Simulation summary

At the r²SCAN+rVV10 level, La$_{6}$Sb$_{3}$Se$_{2}$S (C2/m, monoclinic) shows a mean atomic volume of 30.9 Å^3/atom.

At the r2SCAN meta-GGA level, Y$_{3}$SbS$_{2}$ (P$\bar{3}$m1, trigonal) shows a mean atomic volume of 23.8 Å^3/atom.

At the r2SCAN meta-GGA level, Y$_{3}$Pd$_{3}$InAl$_{2}$ (Amm2, orthorhombic) shows a mean atomic volume of 20.5 Å^3/atom.

According to r2SCAN meta-GGA, Mn7InN2 (P4/mmm) has a mean atomic volume of 13.0 Å^3/atom.

At the r2SCAN meta-GGA level, Ba$_{3}$Al$_{2}$Si$_{3}$ (Cmcm, orthorhombic) shows a mean atomic volume of 28.3 Å^3/atom.

At the r2SCAN meta-GGA level, SrCuZnAl (R3m) shows a mean atomic volume of 22.1 Å^3/atom.

According to r2SCAN meta-GGA, Ta$_{6}$MnGa$_{2}$ (P$\bar{6}$2m, hexagonal) has a mean atomic volume of 16.5 Å^3/atom.

At the r2SCAN meta-GGA level, Nb2NiIr (P4/mmm) shows a mean atomic volume of 15.0 Å^3/atom.

According to r²SCAN+rVV10, C5H7NO (P21/c) has a mean atomic volume of 8.4 Å^3/atom. Measurements on C5H7NO (P21/c) find a volume of 8.76 Å³/atom (103 K, diffraction).

According to r2SCAN meta-GGA, K2Cr2GeS6 (C2/m) has a mean atomic volume of 21.9 Å^3/atom.

According to r2SCAN meta-GGA, Hf$_{2}$RuAl$_{3}$ (P6$_{3}$/mmc, hexagonal) has a mean atomic volume of 16.7 Å^3/atom.

At the r2SCAN meta-GGA level, KCdAsF$_{6}$ (P312, trigonal) shows a mean atomic volume of 17.6 Å^3/atom.

At the r2SCAN meta-GGA level, Y$_{2}$Ir$_{5}$AlB$_{2}$ (P4/mbm, tetragonal) shows a mean atomic volume of 14.3 Å^3/atom.

At the r2SCAN meta-GGA level, Ga3Al2P3S3 (Pmm2) shows a mean atomic volume of 21.2 Å^3/atom.

At the r²SCAN+rVV10 level, Ta$_{3}$SiTe$_{6}$ (Pnma, orthorhombic) shows a mean atomic volume of 26.0 Å^3/atom.

According to r2SCAN meta-GGA, Sr3Pd7In2 (R-3m) has a mean atomic volume of 20.8 Å^3/atom.

At the r2SCAN meta-GGA level, Y$_{3}$Cu$_{2}$Al (P4/mmm, tetragonal) shows a mean atomic volume of 21.7 Å^3/atom.

According to r2SCAN meta-GGA, SrMgInAl$_{2}$ (Imm2, orthorhombic) has a mean atomic volume of 24.9 Å^3/atom.

According to r2SCAN meta-GGA, SrCu$_{4}$Ga$_{4}$ (I4/m, tetragonal) has a mean atomic volume of 17.6 Å^3/atom.

According to r²SCAN+rVV10, BiCdO$_{2}$At (P2$_{1}$/m, monoclinic) has a mean atomic volume of 22.6 Å^3/atom.

At the r2SCAN meta-GGA level, MoGa$_{4}$ (Im$\bar{3}$m, cubic) shows a mean atomic volume of 19.9 Å^3/atom.

At the r2SCAN meta-GGA level, Sr$_{2}$AgZn$_{3}$ (Fmmm, orthorhombic) shows a mean atomic volume of 25.6 Å^3/atom.

According to r2SCAN meta-GGA, Hf$_{3}$Pd$_{4}$Bi$_{2}$Sb$_{2}$ (I$\bar{4}$2m, tetragonal) has a mean atomic volume of 23.4 Å^3/atom.

According to r2SCAN meta-GGA, PdAuIn$_{4}$ (P4/mmm, tetragonal) has a mean atomic volume of 22.6 Å^3/atom.